When ZrSiO4 (space group P4/mmm, tetragonal) is calculated with rigid-ion Morse (force field), the V/N is 9.8 Å3/atom. When ZrSiO4 (I41/amd) is measured, the volume is 10.94 Å³/atom (diffraction).

When MgCd2HgS4 (space group P1) is calculated with PBEsol, the V/N is 24.4 Å3/atom.

When CsH2SbO4 (space group P21, monoclinic) is calculated with revPBE, the V/N is 19.8 Å3/atom.

We ran r2SCAN on Li2AuSn (space group F-43m, cubic) and found that its V/N is 17.0 Å3/atom. In the lab, it shows a volume of 16.68 Å³/atom (diffraction).

We ran r2SCAN on GeAs2S2Te2 (space group Imm2, orthorhombic) (under 4 GPa pressure) and found that its V/N is 23.2 Å3/atom.

When ScInAlGaO6 (space group R3, rhombohedral) (ε_biax = -1.5% in the (0001) plane) is calculated with PET-OMat-S+D3(BJ) (machine-learned potential), the V/N is 10.5 Å3/atom.

We ran PBE on InGaPAs (space group Pmm2, orthorhombic) (ε_biax = -0.5% in the (100) plane) and found that its V/N is 24.8 Å3/atom.

We ran PBE on FeCoNi2B4 (space group Pmm2, orthorhombic) (ordered, space group Pmm2, 60% unlike pairs) and found that its V/N is 8.0 Å3/atom.

When InGaAl2N4 (space group R3m, rhombohedral) is calculated with PBE, the V/N is 12.2 Å3/atom.

When La3FeAl2O9 (space group P4/mmm) (+2% biaxial strain in the (110) plane) is calculated with SevenNet-0 (machine-learned potential), the V/N is 11.8 Å3/atom.

When Mo6AlGe (space group Pm-3, cubic) is calculated with PET-MAD-S 1.6 (machine-learned potential), the V/N is 15.1 Å3/atom.

When V5Ga3Al (space group P63/mcm, hexagonal) is calculated with PBE, the V/N is 14.2 Å3/atom.

When SnGeSi14 (space group P-42m, tetragonal) (-4.5% strain applied along the [100] axis) is calculated with PET-MAD-S 1.6 (machine-learned potential), the V/N is 20.8 Å3/atom.

When rutile TiO2 (ε_biax = -1.5% in the (001) plane) is calculated with PET-MAD-S 1.6 (machine-learned potential), the V/N is 10.2 Å3/atom. In the lab, unstrained TiO2 (P42/mnm) shows a volume of 10.41 Å³/atom (diffraction).

When K2TaSbO6 (space group P4/mmm, tetragonal) (under 4 GPa pressure) is calculated with vdW-DF-cx, the V/N is 12.6 Å3/atom.

We ran PBEsol on wurtzite ZnSe (space group P63mc, hexagonal) (+1% strain applied along the [0001] axis) and found that its V/N is 22.4 Å3/atom. Experiment gives unstrained ZnSe (P63mc) a volume of 22.39 Å³/atom (diffraction).

We ran PBE+U on Eu3Pd13B2 (space group P6/mmm, hexagonal) and found that its V/N is 17.6 Å3/atom.

We ran PBE on Al2SnO5 (space group P-1, triclinic) (ε_biax = +0.8% in the (001) plane) and found that its V/N is 11.1 Å3/atom.

When simple cubic Sb is calculated with PBEsol, the V/N is 28.9 Å3/atom. In experiments on Sb (Pm-3m), the volume is 31.55 Å³/atom (diffraction).

We ran PBEsol+D3(BJ) on CdZnS2 (space group R3m, rhombohedral) and found that its V/N is 21.6 Å3/atom.

When SnSi2Ge3 (space group Cm, monoclinic) (Cm ordered phase) is calculated with PBE, the V/N is 24.5 Å3/atom.

When gamma-TiCu (space group P4/nmm) (+1.5% biaxial strain in the (001) plane) is calculated with EAM (force field), the V/N is 15.0 Å3/atom. As measured, unstrained TiCu (P4/nmm) has a volume of 14.22 Å³/atom (diffraction).

We ran MACE-MPA-0 (machine-learned potential) on Zr3Ta2Si3 (space group P63/mcm) and found that its V/N is 17.8 Å3/atom.

We ran GFN1-xTB (tight binding) on GeSi5N8 (space group Pm, monoclinic) (ε_biax = +3% in the (001) plane) and found that its V/N is 12.0 Å3/atom.